In₃GaP₃As (Pmm2) by PET-MAD-S 1.6 (machine-learned potential) => volume per atom 24.9 A^3/atom
Sn₂Si₃CGe₄ (R3m) by PET-MAD-S 1.6 (machine-learned potential) => volume per atom 21.8 A^3/atom
Ca₂MgCdN₂I₂ (Cmm2) by GGA-PBEsol => volume per atom 25.5 A^3/atom
scandium aluminum oxide (ScAlO₃) (R3̄c), at 2 GPa by GGA-PBEsol => volume per atom 9.3 A^3/atom; vs experimental value: ScAlO3 (Pnma) at ambient pressure: volume 9.30 Å³/atom (diffraction)
intermetallic AgCd (P6̄m2) by revPBE => volume per atom 20.1 A^3/atom; vs experimental value: AgCd (Pm-3m): volume 18.46 Å³/atom (diffraction)
Sr2TlAsI2 (P-6m2), +1.5% biaxial strain in the (0001) plane by GGA-PBE => volume per atom 39.9 A^3/atom
Hf6CN5 (P-3m1) by GGA-PBE => volume per atom 11.8 A^3/atom
manganese telluride (MnTe) (Cmc2₁) by PET-OMat-S (machine-learned potential) (remark: doubtful) => volume per atom 32.3 A^3/atom; vs experimental value: MnTe (P63/mmc): volume 25.25 Å³/atom (diffraction)
Al₂AsSb (R3m) by GGA-PBE => volume per atom 26.8 A^3/atom
Ti₂V₂Si₃Ge (Pm), +2% uniaxial strain along [010] by PET-OMat-S (machine-learned potential) => volume per atom 14.4 A^3/atom
Ti₈Mo₄CN₃ (P3̄m1) by r²SCAN => volume per atom 13.2 A^3/atom
BaSrZr2O6 (I-42m) by GGA-PBEsol => volume per atom 14.1 A^3/atom